Fe(001) [Fm-3m], 8.5 Å film | GGA-PBEsol (remark: doubtful) | workfunction 5.01 eV; vs observed: Fe (Im-3m): work function = 4.67 eV ((001) face)
NiTeSe(11-20) [P3m1], 9.3 Å film | GGA-PBEsol | workfunction 4.83 eV
Al<sub>2</sub>CuNi(010) [Cm], 5.8 Å film | r²SCAN | workfunction 4.17 eV
rock-salt NbC(001), 8.9 Å film | DFT-LDA | workfunction 3.92 eV; vs observed: NbC (Fm-3m): work function = 4.02 eV (298 K)
WMo2Si6 [C222], (001) surface, 19.7 Å film | GGA-PBE | workfunction 4.19 eV
Pd<sub>5</sub>Ti<sub>3</sub>(110) [P4/mmm], 4.7 Å film | r²SCAN | workfunction 4.38 eV
GeSb<sub>2</sub>SeTe<sub>3</sub>, neutral Ge<sub>Se</sub> defect in a sheet, 28-atom cell | GGA-PBE (remark: doubtful) | workfunction 5.08 eV
α-Ga(010), 3.8 Å film | r2SCAN+D3(BJ) | workfunction 4.20 eV; vs observed: Ga (Cmce): work function = 4.2 eV
B2 CuPd(110) [Pm-3m], 6.3 Å film | r²SCAN | workfunction 5.01 eV
Ni2Cu5 [C2/m], (100) surface, 4.0 Å film | GGA-PBE | workfunction 4.58 eV
PdPtSi<sub>2</sub>(010) [Pmc2<sub>1</sub>], 6.0 Å film | r²SCAN | workfunction 4.89 eV
NiFeB<sub>2</sub>(010) [P2<sub>1</sub>/m], 4.5 Å film | GGA-PBE (remark: doubtful) | workfunction 5.25 eV
dhcp Al(0001), 16.5 Å film | r²SCAN | workfunction 4.13 eV; vs observed: Al (Fm-3m): work function = 4.08 eV (approximate, electrode metal)
AlZr<sub>2</sub>N MAX phase(10-10), 11.3 Å film | GGA-PBE | workfunction 3.82 eV
PbSnS<sub>2</sub>, (110)-oriented slab, about 12 Å thick ({100} on the underlying cubic axes), with Hg for the outermost Pb | rev-vdW-DF2 | workfunction 5.10 eV
InNi<sub>2</sub>La<sub>2</sub>(100) [P4/mbm], 11.3 Å film | r²SCAN | workfunction 2.58 eV